| Compound | Symmetry | System | Functional | Remark | Result | lab value |
|---|---|---|---|---|---|---|
| Ag3AuTe2 | R32 | - | PBEsol | - | theoretical direct band gap 0.943 eV | Ag3AuTe2 (cubic petzite, I4132): band gap 0.58 eV (powder, 300 K, UV-Vis-NIR diffuse reflectance) |
| Cs2H2SSe | Pm | - | HSE06 | - | theoretical band gap 3.93 eV | - |
| 1T-TiTe2 | - | - | r2SCAN+D3(BJ) | without LO-TO splitting | highest optical phonon frequency at Γ 274 cm-1 | - |
| CaCdCu4O6 | Pmm2 | +1.5% (100) biaxial strain | r2SCAN+SOC | - | V/N 12.2 Å3/atom | - |
| Pb2CdSnTe4 | P4mm | - | optPBE-vdW | - | DOS within ~0.2 eV of E_F 0.120 states/eV per atom | - |
| LaCoPoO6 | P312 | - | PET-MAD-S 1.6 (machine-learned potential) | without LO-TO splitting | highest optical phonon frequency at Γ 648 cm-1 | - |
| CsPdBr3 | C2/m | - | LDA | - | V/N 32.5 Å3/atom | - |
| Lu2Sc2S4Br3Cl | Fmm2 | - | r2SCAN+D3(BJ) | - | direction-averaged hole mass m_h (harmonic mean) 0.637 m_0; highest phonon frequency at q = 0 for the cell used in the calculation 357.0 cm-1; energy of mixing ΔE_mix (reference states: LuScS2Br2 and LuScS2Cl2, both in space group Pmm2) 2.811 meV atom⁻¹ | - |
| Ag2Cu3Zn | P4/mmm | - | PET-OMat-S (machine-learned potential) | without LO-TO splitting | highest optical phonon frequency at Γ 204 cm-1 | - |
| Rb4SSe | P4/mmm | -1% (001) biaxial strain | PET-MAD-S 1.6+D3(BJ) (machine-learned potential) | - | strain energy E_s 0.811 meV atom⁻¹; average in-plane stress (tensile positive) -0.330 GPa | - |
| In2Ga2STeSe2 | Pm | - | MGGAC | - | theoretical band gap 1.50 eV | - |
| Hf2ZnAl3 | R-3m | - | HISS | - | DOS within ~0.2 eV of E_F 0.277 states/eV per atom | - |
| AgCuZn2 | P6_3/mmc | fixed MgCuZn2 cell | PBEsol | - | DOS within ~0.2 eV of E_F 0.363 states/eV per atom | - |
| SrCaO2 | P4/mmm | - | GW (G0W0@r2SCAN) | - | theoretical direct band gap 5.521 eV | - |
| NaAgIn2Se3Te | P1 | - | LMBJ | - | m_e* 0.23 m_0 | - |
| Sn4CGe3 | P3m1 | - | r2SCAN | - | lowest ω_opt(Γ) (< 0 if imaginary) 23.98 cm-1 | - |